First-principles data

Formula & Space group & Case & Functional & Remark & Result & expt. \\
\hline
TaRh$_2$Ni & P4/mmm & neutral H$_{i}$ defect, 32-atom supercell & DFT-HSE06 & - & N(E) within ~0.4 eV of E$_F$ 0.504 states/eV per atom & - \\
Ba$_3$Sr$_3$Ca & P6$_3$/m & (0001) surface, 13.7-Å-thick slab & r2SCAN+SOC & doubtful: it includes the strain energy of another functional's geometry & surface formation energy 0.36 J/m2 & - \\
PdRhNi$_2$AsP & P4mm & - & r2SCAN-L & - & V/N 13.2 Å³/atom & - \\
CoNi$_2$Cu$_2$ & P-3m1 & - & DFT-PBEsol & - & net magnetic moment μ 0.55 μB/atom & - \\
Ta5Ru6Pt & Immm & - & BEEF-vdW & - & N(E) within ~0.4 eV of E$_F$ 0.630 states/eV per atom & - \\
NaAg$_2$AlF$_6$ & R-3 & Sr$_{Na}$ defect, 1 of 4 replaced & DFT-HSE06 & - & calculated largest spacing between adjacent energy levels near the Fermi level 3.990 eV; calculated occupied-unoccupied gap 0.000 eV & - \\
HfTi$_3$Cu$_2$ & P4mm & (110) surface, 8.4-Å-thick slab & DFT-r2SCAN & - & calculated band gap 0.00 eV & - \\
Ti$_5$Co$_6$Cu & Immm & - & EAM (force field) & doubtful: it relaxed to a cell whose proportions differ from the given one's by over 8% & minimum optical phonon frequency ω$_{min}$ at the Γ point (imaginary modes negative) 100.0 cm-1 & - \\
Hf$_2$NbTe$_2$ & I4/mmm & - & PBEsol+DMFT & - & largest local d moment surviving at long times in the paramagnet 0.120 Bohr magnetons; largest instantaneous d-shell moment m$_{inst}$ 1.725 Bohr magnetons; quasiparticle mass enhancement 1.060 & - \\
CrCoP & Pnma & (001) surface, 9.9 Å film & DFT-r2SCAN & doubtful & surface formation energy 2.08 J/m2 & - \\
Sc2Te3 & C2/m & - & DFT-r2SCAN & - & V/N 30.3 Å³/atom & Sc2Te3 (Fddd): volume = 29.41 Å³/atom (298 K, diffraction) \\
Ti$_3$Ni$_4$Ge$_2$Si$_2$ & C2/m & Zn$_{Ni}$ defect, 1 of 12 replaced & DFT-HSE06 & - & ΔE$_{sub}$ 1.66 eV & - \\
Al$_2$NP & Pmn2$_1$ & neutral V$_{N}$ defect, 32-atom cell, chemical potentials of the pure elements & DFT-r2SCAN & - & energy of formation 4.46 eV & - \\
Ti$_4$V$_3$C$_3$N$_4$ & R3m & Sn$_{Ti}$ defect (site 1 of 4), 8.33% Sn doping & DFT-r2SCAN & doubtful: the cells may differ in a second way, such as a distortion that only some of them made, so their differences needn't come from the stated change & N(E) within ~0.4 eV of E$_F$ 0.440 states/eV per atom & - \\
Ir$_3$Co$_4$ & R3m & (11-20) surface, 5.2-Å-thick slab & DFT-r2SCAN & - & net magnetic moment μ 1.33 μB/atom & - \\
FeNi6 & R-3 & - & HLE17 & - & calculated band gap 0.00 eV & - \\
Hf$_2$SSe$_3$ & - & isolated sheet & DFT-HSE06 & - & calculated largest spacing between adjacent energy levels near the Fermi level 1.395 eV; calculated occupied-unoccupied gap 1.395 eV & - \\
Sc$_2$Rh$_5$P$_2$ & P4/mmm & neutral Rh$_{i}$ defect, 36-atom supercell & DFT-r2SCAN & - & maximum atomic displacement in the host lattice 0.818 Å & - \\
CrPd$_6$In & P4/mmm & neutral In$_{Cr}$ defect, 32-atom supercell & DFT-r2SCAN & - & N(E) within ~0.4 eV of E$_F$ 0.850 states/eV per atom; spin polarization P close to the Fermi level 9.27 %; net μ$_{spin}$ per cell 3.174 Bohr magnetons; highest spin moment of any atom 3.508 Bohr magnetons & - \\
V$_4$Cr$_3$Ga & P4/mmm & neutral v$_{Cr}$ defect (site 1 of 3), 32-atom supercell & HISS & - & N(E) within ~0.4 eV of E$_F$ 0.415 states/eV per atom & - \\
Cd$_3$Zn$_2$S$_4$Te & C2 & Au$_{Cd}$ defect (site 1 of 3), 1 of 9 replaced & DFT-PBEsol & doubtful & net μ$_{spin}$ per cell 0.500 Bohr magnetons; highest spin moment of any atom 0.085 Bohr magnetons & - \\
Heusler HfPd$_2$Al & - & (110) surface, 9.0-Å-thick slab & MGGAC & - & N(E) within ~0.2 eV of E$_F$ 0.544 states/eV per atom & - \\
KAuCdS$_2$ & P2/c & (010) surface, 5.3-Å-thick slab & r2SCAN+rVV10 & - & valence band maximum below the vacuum level 4.95 eV & - \\
Sc$_5$MnCu$_4$ & P4/mmm & (110) surface, 9.0-Å-thick slab & DFT-r2SCAN & doubtful & E$_{vac}$ − E$_F$ 3.44 eV & - \\